DFT results

Experimentally, Mg0.5Zn0.5O (alloy, P63mc) has a band gap of 4.5 eV (film). Within HSE06@PBE, ordered Mg0.5Zn0.5O (No. 187) (at a pressure of 1.5 GPa) is found to have a calculated smallest direct gap of 3.889 eV.